DFT results

antimony selenoiodide [Pnma]
functional: vdW-DF2
unit-cell edge length a: 9.305 Å
b: 4.347 Å
lattice constant c: 11.139 Å
experiment: a = 8.708, b = 4.131, c = 10.422 Å (on the paper's own axes)

forsterite (magnesium orthosilicate), r2SCAN-optimized structure
functional: G0W0 and the Bethe-Salpeter equation, for the lowest exciton, which may be dark or indirect
calculated optical bandgap: 7.68 eV
experiment: optical gap 7.5 eV (forsterite, single crystal, onset of absorption, possibly excitonic, band gap may be higher, optical transmission)